Computed values

Q: What does DFT-PBEsol give for klockmannite cupric selenide (space group #194)?
A: The density of states N(E) averaged over approximately E_F ± 0.4 eV is 0.311 states/eV per atom.

Task: estimate the DFT (r2SCAN) result for BaCaTiO4 (space group I4mm).
Answer: m_h* (harmonic average over directions) 1.341 m_e

Task: estimate the PBEsol0 result for SiC (space group P63/mmc).
Answer: calculated direct band gap 2.891 eV
Experimentally, SiC (cubic, F-43m) has a smallest direct gap of 6.0 eV (300 K).

Task: estimate the AM05 result for cubic perovskite SrCoO3 (space group Pm-3m) (no spin) (remark: doubtful).
Answer: density of states N(E) averaged over approximately E_F ± 0.4 eV 1.315 states/eV per atom

Task: estimate the DFT (r2SCAN) result for ZrSiO4 (zirconium(IV) silicate) (space group #65) (under 6 GPa pressure).
Answer: a-axis length 6.314 Å, b-axis lattice constant 6.499 Å, c-axis length 2.948 Å, crystal density 5.033 g/cc, average nearest-neighbor distance ⟨d_NN⟩ 1.835 Å and avg. NN distance at the Zr site (6 neighbors) 2.062 Å
Measurements on ZrSiO4 (α, I41/amd) at ambient pressure find a density of 4.7 g/cm³.

Task: estimate the DFT-PBE result for rock-salt hafnium(III) nitride (-2.4% (001) biaxial strain).
Answer: density of states N(E) averaged over approximately E_F ± 0.2 eV 0.297 states/eV per atom, average Fermi velocity 10.88 10⁵ m/s, strain energy 30.43 meV per atom and mean in-plane stress (negative in compression) -18.49 GPa

Task: estimate the SevenNet-0 (machine-learned potential) result for KLiNb2O6 (potassium lithium niobium oxide) (space group #155) (under 6 GPa pressure).
Answer: cell volume per atom 12 Å³/atom

Task: estimate the DFT-PBEsol result for ordered ZnS0.625Se0.375 (space group #156) (-2% (0001) biaxial strain).
Answer: cell volume per atom 20 Å³/atom

Q: What does PET-OMat-S (machine-learned potential) give for CGa2S (space group #160) (-1% uniaxial deformation along [0001]) (remark: without LO-TO splitting)?
A: The top zone-centre optical mode is 609 cm^-1.

Task: estimate the DFT-PBEsol result for ScAl3O6 (scandium aluminum oxide) (space group #8) (+3.6% (100) biaxial strain).
Answer: cell volume per atom 11 Å³/atom

Task: estimate the AM05 result for Li2CuBr3 (lithium copper bromide) (space group #164) (remark: doubtful).
Answer: m_h* (harmonic average over directions) 1.501 m_e

Q: What does DFT-PBEsol give for CCrNTi (space group #8) (+0.75% (001) biaxial strain)?
A: The a-axis length is 5.100 Å, the b-axis lattice constant is 3.014 Å, the c-axis length is 5.028 Å, the crystal density is 5.763 g/cc, the average nearest-neighbor distance ⟨d_NN⟩ is 2.060 Å and the shortest bond length from N to its first coordination sphere is 2.088 Å.

Task: estimate the PBE+D3(BJ) result for Ba2AuAlCl8 (barium gold aluminum chloride) (space group #99).
Answer: E_f -1.7 eV per atom

Task: estimate the rSCAN result for In2S2Te (space group #139) (remark: doubtful: it includes the strain energy of another functional's geometry).
Answer: E_f -0.1 eV per atom

Task: estimate the DFT (r2SCAN) result for ZrSn2PtSe8 (zirconium tin platinum selenide) (space group #12).
Answer: crystal density 6.099 g/cc, average nearest-neighbor distance ⟨d_NN⟩ 2.602 Å, a-axis length 13.13 Å, b-axis lattice constant 7.734 Å, c-axis length 7.470 Å and lattice angle β of the conventional cell 124.0 degrees

Task: estimate the DFT-PBEsol result for Al3As4Ga5P4 (space group #160) (-1% (10-10) biaxial strain).
Answer: calculated direct band gap 0.916 eV

Q: What does PBE+U give for LiFeVF6 (lithium iron vanadium fluoride) (space group #102)?
A: The total magnetic moment per atom is 0.0 μ_B/atom.

Q: What does SCAN give for ZrWO5 (zirconium tungsten oxide) (space group #107)?
A: The electron band mass is 0.46 m_e.

Task: estimate the rSCAN result for quartz-type germanium(IV) oxide (remark: doubtful: it includes the strain energy of another functional's geometry).
Answer: relative energy vs. the C2/c polymorph -46.53 meV per atom

Task: estimate the DFT-PBEsol result for Ge (germanium) (space group #194) (remark: without LO-TO splitting).
Answer: top zone-centre optical mode 112 cm^-1
In the lab, Ge (Fd-3m) shows a highest zone-centre phonon of 300 cm⁻¹ (at room temperature, by Raman spectroscopy, on intrinsic Ge).

Task: estimate the PW91 result for Ba2ZrTiO6 (barium zirconium titanium oxide) (space group #225) (remark: doubtful: it includes the strain energy of another functional's geometry).
Answer: relative energy vs. the Pmm2 polymorph -6.43 meV per atom

Q: What does DFT (LDA) give for calcite-type GaBO3 (space group R-3c) (-1% uniaxial strain along [1-100])?
A: The electron band mass is 0.63 m_e.

Task: estimate the PET-OMat-S (machine-learned potential) result for CsNbWO6 (cesium niobium tungsten oxide) (space group #74) (+1.5% (100) biaxial strain).
Answer: strain energy 5.666 meV per atom and mean in-plane stress (negative in compression) 3.662 GPa

Q: What does PET-OMat-S (machine-learned potential) give for ordered Hf0.5Ti0.5Si2 (space group #38)?
A: The min. optical phonon freq. at Γ (imag. as negative) is 142.0 cm^-1.